Calculated properties

Q: What does r²SCAN give for a Va_V[0] center (site 5 of 5) in V₁₄MoIr intermetallic (P4/mmm) (32-atom cell)?
A: The average outward movement of the atoms coordinating the defect site is -0.097 angstrom and the largest displacement of a host atom is 0.127 angstrom.

Task: estimate the HSE06 result for Ba1 Ca1 La1 Nb1 O6 (Cm).
Answer: volume 15.1 Å³ per atom

Q: What does PBEsol give for a Zn_Ge center in Ca1 Ge1 Pt1 Si2 (I4mm) (1 in 9)?
A: The substitution energy E_sub is 0.42 eV.

Q: What does r2SCAN+SOC give for francium silver antimonide (Fr₃Ag₃Sb₂) (R3̄m)?
A: The volume is 39.3 Å³ per atom.

Q: What does r²SCAN give for a (101̄0)-oriented surface of Ni₂AuIn intermetallic (P6mm) (14.6 Å film)?
A: The surface formation energy is 1.27 J/m^2.

Task: estimate the r²SCAN result for Cd1 Hg6 S2 Te8 Zn3 (Cm).
Answer: computed electronic band gap 0.00 eV

Task: estimate the r2SCAN+rVV10 result for YCo₄Sn₆ intermetallic (I4̄2m) (remark: doubtful: it includes the strain energy of another functional's geometry).
Answer: formation enthalpy -0.18 eV per atom

Task: estimate the HSE06 result for a neutral Fe interstitial in Na2FeSe2 (Ibam) (30-atom cell, from the pure elements) (remark: not the ground state; doubtful: the cells may differ in a second way, such as a distortion that only some of them made, so their differences needn't come from the stated change).
Answer: energy of formation 1.31 eV

Task: estimate the PET-OMat-S (machine-learned potential) result for a Vac_W[0] center (site 2 of 2) in Nb1 S3 Se3 W2 (P3m1) (36-atom cell, from the pure elements) (remark: doubtful: it includes the strain energy of another functional's geometry).
Answer: energy of formation 4.73 eV

Task: estimate the BLYP result for a Zr_Ti center in TiRhCo₄ intermetallic (F4̄3m) (1 in 4) (remark: doubtful).
Answer: average DOS within approximately ±0.4 eV of the Fermi level 1.315 states/eV per atom, near-EF spin polarization -59.32 %, total magnetic moment per cell 24.24 Bohr magnetons and maximum local spin moment 1.503 Bohr magnetons

Task: estimate the HISS result for a Bi_Ti center (site 2 of 2) in lanthanum titanium oxide (La₄Ti₃O₁₂) (R3̄) (1 in 6).
Answer: computed maximum gap around the Fermi energy 2.274 eV, computed E_gap (HOMO-LUMO) 1.620 eV, total magnetic moment per cell 1 Bohr magnetons and maximum local spin moment 0.178 Bohr magnetons
Experiment gives La4Ti3O12 (R-3) an optical gap of 3.9 eV (at an unstated temperature, from a diffuse-reflectance Tauc plot, on a powder).

Task: estimate the mBEEF result for a (100)-oriented surface of TiRh₂Al intermetallic (I4/mmm) (4.1 Å film).
Answer: WF 4.51 eV

Q: What does r²SCAN give for a Te_Mg center in Cu2 Mg1 S4 Si1 (Pmn2₁) (1 in 4)?
A: The substitution energy E_sub is 4.99 eV.

Task: estimate the HSE06 result for the (010) surface of Fe3B4 (Immm) (7.4 Å film) (remark: doubtful).
Answer: WF 5.08 eV

Q: What does PBEsol give for Ti substituting for Nb (site 1 of 2) in ZrNb2VN4 (Pmm2) (1 in 8)?
A: The substitution energy E_sub is -1.00 eV.

Q: What does r²SCAN give for an In_Mg center (site 2 of 2) in SrMg₂Pt intermetallic (R3m) (25% In)?
A: The average DOS within approximately ±0.4 eV of the Fermi level is 0.519 states/eV per atom.

Q: What does r²SCAN give for CoCu8 (I4/mmm)?
A: The volume is 11.5 Å³ per atom.

Task: estimate the PBEsol result for an Al_La[0] center in lanthanum rhodium aluminum germanide (La₂Rh₄AlGe₃) (P4̄m2) (40-atom cell).
Answer: average DOS within approximately ±0.4 eV of the Fermi level 0.561 states/eV per atom

Task: estimate the MACE-MPA-0+D3(BJ) (machine-learned potential) result for an Oᵢ[0] center in hafnium titanium tin sulfide (HfTi₂SnS₈) (P2/m) (24-atom cell, from the pure elements).
Answer: energy of formation -1.66 eV

Q: What does r²SCAN give for RhCoZnGa intermetallic (F4̄3m)?
A: The cell parameter a is 5.845 angstrom.

Task: estimate the LDA result for a neutral C interstitial in Zr10Si7 (P-31m) (34-atom cell).
Answer: average DOS within approximately ±0.4 eV of the Fermi level 0.608 states/eV per atom

Task: estimate the PBEsol result for Zr2HfSiO8 (I-4).
Answer: formation enthalpy -3.40 eV per atom

Q: What does r²SCAN give for titanium tantalum antimonide (TiTa₂Sb) (P4₂/mmc)?
A: The average DOS within approximately ±0.4 eV of the Fermi level is 0.954 states/eV per atom.

Q: What does PET-OMat-S (machine-learned potential) give for the (100) surface of VRu4Ge3 (I4/mmm) (10.6 Å film)?
A: The surface formation energy is 1.29 J/m^2.